DFT results

rSCAN predicts that PbSnSi6 [P-42m] has a mean atomic volume of 24.0 A^3/atom.

PET-OMat-S (machine-learned potential) predicts that Sc4HfCu [P4/mmm] has a ΔHf of -0.05 eV per atom.

HSE06 gives Zn2BC2 [I4/mmm] a mean atomic volume of 10.7 A^3/atom.

optB86b-vdW gives BaThF6 [Fm-3m] (remark: doubtful: it includes the strain energy of another functional's geometry) a ΔHf of -4.07 eV per atom.

PBEsol gives orthorhombic IrV (-1.5% [100] uniaxial strain) (remark: doubtful: the average over energy may be far from the value at the Fermi level itself, and can even change the other way) a near-Fermi-level density of states (DOS, window half-width ≈ 0.2 eV) of 0.665 states/eV per atom.

In experiments on unstrained TiPd3 (Pm-3m), the volume is 13.94 Å³/atom (diffraction). OFR2 gives L12 TiPd3 [Pm-3m] (-0.75% biaxial strain in the (111) plane) a mean atomic volume of 14.4 A^3/atom.

PET-OMat-S (machine-learned potential) predicts that BiBaSbO6 [P312] has a K0 of 76 GPa.

As measured, AlNi (Pm-3m) has a volume of 11.96 Å³/atom (diffraction). PET-OMAD-S (machine-learned potential) predicts that AlNi [C2/m] has a mean atomic volume of 12.0 A^3/atom.

optB88-vdW predicts that Sn7STe6 [R-3m] (remark: doubtful: it includes the strain energy of another functional's geometry) has a ΔHf of -0.37 eV per atom.

EV93 gives CuCs5As2 [R-3m] a computed band-gap energy of 1.10 eV.

HSE06+D3(BJ) predicts that SnPtS2Te2 [P2/m] (-2.4% uniaxial strain along [100]) has a computed band-gap energy of 0.00 eV.

PET-OMAD-S (machine-learned potential) gives Ca3Mg3Zn2 [P-62m] a G_Hill of 14.39 GPa, a Young's modulus (Voigt–Reuss–Hill average) of 37.34 GPa, a second-order elastic constant C11 of 51.13 GPa, a second-order elastic constant C12 of 20.57 GPa, a second-order elastic constant C13 of 25.66 GPa and a second-order elastic constant C33 of 34.35 GPa.